Calculated properties

Task: estimate the DFT (r2SCAN) result for a (01-12) slab of BHo4S3 [R-3m].
Answer: E_surf 0.9 J/m²

Q: What does DFT (r2SCAN) give for Br6GdRb3 [C2]?
A: The volume is 46 Å³ per atom.

Task: estimate the Boltzmann equation in r2SCAN, with Ti's mass set to 178.5 result for Cu2Se3Ti [C2/m] (temperature: 300, mass of: Ti, mass: 178.5).
Answer: wave-like tunneling fraction of the lattice thermal conductivity at 300 K from the Boltzmann transport equation in r2SCAN with the mass of one element altered 5.72 %, 4-phonon to total scattering rate ratio τ_4ph⁻¹/τ_tot⁻¹ for heat-carrying modes with one element's mass rescaled (phonon BTE, r2SCAN, 300 K) 7.6 %, phonon mean free path at 50% cumulative lattice thermal conductivity at 300 K (BTE, r2SCAN, one element's mass changed) 54.4 nm, lattice thermal conductivity along the a axis at 300 K from the Boltzmann transport equation in r2SCAN with the atomic mass of one element changed 2.17 W/(m K), r2SCAN lattice thermal conductivity κ_lat in the b direction at 300 K from the Boltzmann transport equation with one element's mass altered 2.80 W/(m K) and κph ∥ c (300 K, phonon BTE, DFT-r2SCAN, modified mass for one element) 1.57 W/(m K)

Task: estimate the DFT (r2SCAN) result for Be3Mn [P4/mmm].
Answer: total magnetic moment per atom 0.0 μB per atom

Task: estimate the r2SCAN, harmonic result for HfPd2 [I4/mmm].
Answer: lowest Γ-point optical phonon frequency (r2SCAN, negative if imaginary) 133 cm-1, highest zone-centre mode frequency from r²SCAN, neglecting LO–TO splitting 189 cm-1, r2SCAN frequency of the softest cell-doubling mode (imaginary shown as negative) 29 cm-1, max. imag. phonon freq. (r2SCAN, listed as negative, 0 if none) 0 cm-1, max. phonon freq. (r2SCAN) 191 cm-1 and mean vibrational frequency from the r²SCAN functional 119 cm-1

Q: What does DFT (r2SCAN) give for antifluorite Mg2Ge [Fm-3m]?
A: The r2SCAN phonon thermal conductivity in the a direction at 300 K from Boltzmann transport theory is 10.12 W/(m K), the phonon thermal conductivity along b at 300 K from r²SCAN Boltzmann transport calculations is 10.12 W/(m K), the κL,c(300 K) from DFT (r2SCAN) + phonon BTE is 10.12 W/(m K), the mean free path above which phonons carry half of the heat at 300 K (Boltzmann transport, r²SCAN) is 14.6 nm, the Tr(κL)/3 of the isotopically pure material at 300 K (BTE, r2SCAN functional) is 10.84 W/(m K) and the Γ_4ph/Γ_total of heat-carrying phonons at 300 K (r2SCAN, BTE) is 7.9 %.
Experiment gives Mg2Ge (Fm-3m) a thermal conductivity of 6.6 W/(m K) (300 K) and a thermal conductivity of 6.6 W/(m K) (antifluorite, lattice part).

Task: estimate the DFT (r2SCAN) result for Zr21S8 [I4/m].
Answer: imaginary part of the interband dielectric function averaged over 800–2500 nm 41.4, spectrally averaged (700–1350 nm) volume-normalised absorption of a small nanosphere in water 5.2 μm² per μm³ and spectrally averaged (400–700 nm) volume-normalised absorption of a small nanosphere in water 15.7 μm² per μm³

Q: What does hybrid DFT (HSE06) give for zircon-type AsO4Y [I4_1/amd]?
A: The κL along a at 300 K (HSE06, BTE) is 10.22 W/(m K), the HSE06 phonon thermal conductivity in the b direction at 300 K from Boltzmann transport theory is 10.22 W/(m K), the lattice thermal conductivity along the c axis at 300 K (BTE, HSE06) is 16.75 W/(m K), the HSE06 BTE mean free path Λ50 at 50% thermal conductivity accumulation at 300 K is 31.5 nm, the direction-averaged LTC in the isotopically pure limit at 300 K (phonon BTE at the HSE06 level) is 12.41 W/(m K) and the proportion of heat-carrying phonon scattering due to 4-phonon interactions at 300 K (Peierls-Boltzmann equation, HSE06 hybrid functional) is 6.0 %.

Q: What does HSE06+D3 give for Bi8Te3 [R-3m]?
A: The density is 9.60 g/cm^3 and the E_compound − E_competing phases is 3 meV/atom.

Q: What does hybrid DFT (HSE06) give for Ag2Ga2Se3Te [C2]?
A: The calculated band gap Eg is 1.4 eV.

Q: What does hybrid DFT (HSE06) give for Hf2Lu2O7 [C2/m]?
A: The κph at 300 K along the most thermally conductive direction, from the BTE at the HSE06 level is 5.75 W/(m K).

Task: estimate the DFT (r2SCAN) result for Ga2La4Sn5 [C2/m].
Answer: density 6.54 g/cm^3, E_compound − E_competing phases 205 meV/atom, cohesive energy (E_coh) 4.05 eV atom⁻¹ and electronic DOS g(EF) 0.46 per eV per atom

Task: estimate the DFT (r2SCAN) result for GaNO2Zn2 [Cmc2_1] (temperature: 300).
Answer: κL,c(300 K) from DFT (r2SCAN) + phonon BTE 40.47 W/(m K)

Q: What does hybrid DFT (HSE06) give for CdGa4Sb4Se [Imm2]?
A: The calculated band gap Eg is 0.6 eV.

Task: estimate the Boltzmann equation in the hybrid HSE06 result for Cd2MgSSe2 [Cmc2_1] (temperature: 300).
Answer: HSE06 lattice thermal conductivity κ_lat at 300 K, averaged over x, y and z 5.1 W/(m K), HSE06-BTE phonon thermal conductivity at 300 K, minimised over all directions 4.64 W/(m K), lattice thermal conductivity anisotropy ratio κ_max/κ_min at 300 K (BTE, HSE06) 1.18, average phonon linewidth as a percentage of frequency at 300 K from a BTE calculation at the HSE06 level 1.40 % and wave-like tunneling fraction of κL at 300 K from the Boltzmann transport equation with HSE06 2.00 %

Q: What does hybrid DFT (HSE06) give for Ag3Se3Sm [R-3]?
A: The Δn at 193 nm (HSE06 bands) is 0.147 and the 193 nm refractive index calculated with the HSE06 hybrid functional is 2.06.